Computed values

| crystal | space group | case | method | result | expt. |
|---|---|---|---|---|---|
| BaSrMgB2S6 | Cm | - | r2SCANh | computed smallest direct gap 2.714 eV | - |
| GaAl2P3 | Imm2 | under biaxial strain of +3% in the (001) plane, other dimensions fixed | DFT-PBEsol | computed smallest direct gap 1.866 eV | - |
| SeOF2 | Pca2_1 | pressure: 2 GPa | evGW@r2SCAN | computed smallest direct gap 7.312 eV | - |
| Hf2SnS6 | P-3m1 | pressure: 1 GPa | HSE06+D3 | computed smallest direct gap 2.561 eV | - |
| Ba2RhNbO6 | Fm-3m | - | DFT-HSE06 | computed smallest direct gap 2.873 eV | - |
| ordered Sr0.5Ca0.5O | I4_1/amd | +1.5% [110] uniaxial strain | DFT-HSE06 | computed smallest direct gap 4.977 eV | - |
| rutile-type CaBr2 | - | - | DD-r2SCANH | computed smallest direct gap 7.206 eV | - |
| Zn4OS3 | Pmn2_1 | - | vdW-DF3-opt2 | computed smallest direct gap 1.473 eV | - |
| Li2Ba2ZrS5 | C2/m | - | TASK | computed smallest direct gap 2.221 eV | - |
| Sn6SiO8 | F-43m | under +1.12% shear between [110] and [001] | DFT-HSE06 | computed smallest direct gap 2.679 eV | - |
| ordered Mg0.25Zn0.75Se | P3m1 | - | revM11 | computed smallest direct gap 7.095 eV | - |
| Ag2CdThTe4 | P2/m | - | DFT-HSE06 | computed smallest direct gap 1.325 eV | - |
| Ga3BP4 | P-4m2 | under biaxial strain of +2.25% in the (001) plane, other dimensions fixed | rSCAN | computed smallest direct gap 0.974 eV | - |
| LiTlCl2 | Cmcm | -1.5% biaxial strain in the (010) plane | sX-LDA | computed smallest direct gap 4.116 eV | - |
| Mg2Si2P3Sb | C2 | - | r2SCAN0 | computed smallest direct gap 2.415 eV | - |
| ordered Mg0.5Zn0.5Se | R-3m | (0001) biaxial strain, ε = +2% | DFT-PBEsol | computed smallest direct gap 0.492 eV | - |
| Al5N2P3 | R3m | - | DFT-HSE06 | computed smallest direct gap 0.748 eV | - |
| double perovskite Ba2ScTaO6 | Fm-3m | - | GW (G0W0 from HSE06) | computed smallest direct gap 5.258 eV | band gap 4.66 eV (powder, diffuse reflectance) |
| C9Si | R3m | - | M06-SX | computed smallest direct gap 4.588 eV | - |
| CaSnCl4 | C2/m | same cell size and shape as CaSnBr4 | HSEsol | computed smallest direct gap 4.010 eV | - |
| NaZnCl3 | R-3 | - | DFT-r2SCAN | computed smallest direct gap 4.976 eV | - |
| SrInClBr2 | P2_1/m | (001) biaxial strain, ε = +2.4% | DFT-r2SCAN | computed smallest direct gap 3.359 eV | - |
| BaSrCaF6 | Imm2 | - | evGW0@r2SCAN | computed smallest direct gap 10.56 eV | - |
| Rb2SeBr4 | I4/mmm | under biaxial strain of +2% in the (110) plane, other dimensions fixed | PBEsol+D3(BJ) | computed smallest direct gap 1.772 eV | - |
| Cs5K3S2Se2 | Cm | +2.4% uniaxial deformation along [100], cell otherwise fixed | DFT-PBEsol | computed smallest direct gap 2.026 eV | - |
| ordered Sc0.5Al0.5N | P3m1 | (11-20) biaxial strain, ε = +2% | DFT-HSE06 | computed smallest direct gap 4.362 eV | - |
| BeHg3Se2Te2 | Cmm2 | - | DFT-HSE06 | computed smallest direct gap 0.846 eV; reciprocal of the direction-averaged inverse hole effective mass 0.669 m_0 | - |
| delafossite CuAlO2 | R-3m | -0.8% uniaxial strain along [11-20] | DFT-r2SCAN | computed smallest direct gap 2.841 eV | - |
| Al5C3N | P63mc | +1.5% biaxial strain in the (10-10) plane | evGW0@r2SCAN | computed smallest direct gap 2.543 eV | - |
| BeO2 | Pa-3 | (001) biaxial strain, ε = +2% | DFT-PBEsol | computed smallest direct gap 4.209 eV | - |
| BaS3 | P-42_1m | (001) biaxial strain, ε = +0.5% | revPBE0 | computed smallest direct gap 3.305 eV | BaS3 (P-421m): optical gap 2.6 eV (give or take 0.1, at room temperature, from a Tauc plot of transmittance, on a polycrystalline film) |
| Rb3MoO3F3 | R3 | - | DFT-HSE06 | computed smallest direct gap 5.569 eV | - |